DFT results

Experiment gives Ag2GeS3 (Cmc21) a smallest direct gap of 2.13 eV (powder, UV-vis diffuse reflectance). Calculations on Ag2GeS3 (Cmc21) with HSE06+D3 yield a calculated direct band gap of 1.95 eV.
Experiment gives LiBaF3 (Pm-3m) a band gap of 9.8 eV. Calculations on LiBaF3 (Pm-3m) with PBE0 yield a calculated direct band gap of 9.50 eV.
Calculations on EuAuSb (P63/mmc, #194) with r²SCAN, corrected for spin-orbit coupling yield a ΔHf of -1.0 eV atom⁻¹.
Calculations on Zn2In2S5 (R3m, #160) with PBE0 yield a ΔHf of -0.7 eV atom⁻¹.
Experimentally, AuTeI (P21/c) has a = 7.313, b = 7.624, c = 7.255 Å (crystal structure determination, on the paper's own axes). Calculations on AuTeI (P21/c) with AM05 (remark: it relaxed far from the starting structure) yield a cell parameter a of 11.647 Å, a lattice parameter b of 7.775 Å, a lattice parameter c of 7.299 Å and an interaxial angle β of 92.51 °.
Experimentally, YH2 (Fm-3m) has a = 5.199 Å (fluorite type). With revTPSS, we obtain for δ-yttrium dihydride a cell parameter a of 5.189 Å.
Measurements on Ni4B3 (Pnma) find a formation enthalpy of -0.2652 eV/atom (orthorhombic, 298 K). Calculations on orthorhombic Ni4B3 with vdW-DF3-opt2 yield a ΔHf of -0.3 eV atom⁻¹.
In the lab, Zr5Pb3 (P63/mcm) shows a volume of 23.04 Å³/atom (diffraction). With r2SCAN meta-GGA, we obtain for Zr5Pb3 (P63/mcm, #193) a volume of 24 Å³/atom.
Calculations on potassium ferrite (Pbca, #61) with MS2 yield a calculated VBM–CBM gap of 2.5 eV.
In experiments on FeCr2S4 (Fd-3m), the ordered moment is 4.2 μB (powder, for Fe, neutron diffraction) and the ordered moment is 2.9 μB (for Cr, 4.2 K, neutron powder diffraction). With rVV10, we obtain for spinel FeCr2S4 (Fd-3m) a m_spin(Fe) of 2.89 Bohr magnetons and a m_spin(Cr) of 2.52 Bohr magnetons.
With GGA-PBE, we obtain for ytterbium hexaboride (Pm-3m, #221) a volume of 10 Å³/atom.
As measured, Al2O3 (R-3c) has a = 4.759, c = 12.91 Å. Calculations on alpha-Al2O3 (R-3c) with vdW-DF2 yield a cell parameter a of 4.857 Å and a lattice parameter c of 13.248 Å.
With rVV10, we obtain for CsLaP4O12 (P21, #4) a ΔHf of -2.5 eV atom⁻¹.
With r2SCAN meta-GGA, we obtain for L12 ScRh3 an energy of cohesion of 5.72 eV atom⁻¹.
Measurements on CsAuCl3 (I4/mmm) find a = 7.49, c = 10.87 Å (tetragonal perovskite superlattice). With rev-vdW-DF2, we obtain for tetragonal CsAuCl3 perovskite (I4/mmm) a cell parameter a of 7.387 Å and a lattice parameter c of 10.873 Å.
Calculations on NdN (Fm-3m) (on the r2SCAN structure) with CAM-B3LYP (remark: 4f levels left out) yield a calculated VBM–CBM gap of 3.2 eV.
Measurements on MnF2 (P42/mnm) find a refractive index of 1.4 (single crystal, at 6000 nm) and a size of the birefringence of 0.029 (at 632 nm). With HSEsol, we obtain for rutile MnF2 (P42/mnm) (remark: of the electrons alone, at long wavelengths) an index of refraction (n) of 1.53 and a birefringence of 0.0265.
With PBE0, we obtain for chalcopyrite copper gallium sulfide (I-42d, #122) a highest zone-centre mode frequency (LO/TO splitting included) of 399 1/cm.
Measurements on LiGaTe2 (I-42d) find a band gap of 2.31 eV (chalcopyrite). Calculations on chalcopyrite lithium gallium telluride (r2SCAN+rVV10 optimized structure) with CAM-B3LYP yield a calculated direct band gap of 5.07 eV.
With r²SCAN+rVV10, we obtain for orthorhombic PtSi (Pnma) an energy of cohesion of 6.15 eV atom⁻¹.
In experiments on Ba2YGaTe5 (Cmc21), the band gap is 1.08 eV (powder, diffuse reflectance). With HSE06, corrected for spin-orbit coupling, we obtain for Ba2YGaTe5 (Cmc21, #36) a calculated VBM–CBM gap of 0.9 eV.
When CsI (Pm-3m) is measured, the bulk modulus is 12.6 GPa. With HSE06 hybrid DFT, we obtain for CsCl-type CsI (Pm-3m) a bulk modulus B0 of 10 GPa.
Measurements on Li2Pt3B (P4332) find a volume of 12.84 Å³/atom (diffraction). Calculations on Li2Pt3B (P4332, #212) with HSE06+D3 yield a volume of 12 Å³/atom.
Measurements on Zr5Si3 (P63/mcm) find a formation enthalpy of -613 kJ/mol. With PBE+D3, we obtain for D88 Zr5Si3 a ΔHf of -0.9 eV atom⁻¹.
In experiments on CdP2 (P43212), a = 5.29, c = 19.74 Å (tetragonal, ZnP2 type). Calculations on tetragonal cadmium diphosphide with revPBE+D3 yield a cell parameter a of 5.231 Å and a lattice parameter c of 19.737 Å.
With r²SCAN0, we obtain for tetragonal lead titanate (P4mm, #99) (using the r²SCAN-relaxed structure) a calculated VBM–CBM gap of 4.1 eV.
In the lab, TiB2 (P6/mmm) shows a C33 of 432 GPa (single crystal, dynamic resonance), a C44 of 250 GPa (single crystal) and a C66 of 299 GPa (single crystal, 300 K, rectangular parallelepiped resonance). With B3LYP, we obtain for AlB2-type titanium diboride an elastic modulus C33 of 465 GPa, an elastic modulus C44 of 248 GPa and an elastic modulus C66 of 291 GPa.
Calculations on orthorhombic neodymium gallate with B3LYP (remark: the highest polar mode's) yield a Γ-point TO mode frequency of 564 1/cm.
With SCAN, we obtain for Magnéli phase V5O9 a net magnetic moment μ of 0.5 μB/atom.
Measurements on Cs4PbBr6 (R-3c) find a = 13.695, c = 17.303 Å (single crystal, single-crystal X-ray diffraction). With r²SCAN+D4, we obtain for zero-dimensional perovskite tetracesium lead hexabromide (R-3c, #167) a cell parameter a of 13.744 Å and a lattice parameter c of 17.354 Å.
With B3LYP, we obtain for cubic perovskite potassium niobate a calculated direct band gap of 3.85 eV.
Calculations on AsSeI (P21/c, #14) with r²SCAN+D3 yield a cell parameter a of 8.944 Å, a lattice parameter b of 4.127 Å, a lattice parameter c of 13.021 Å and an interaxial angle β of 130.67 °.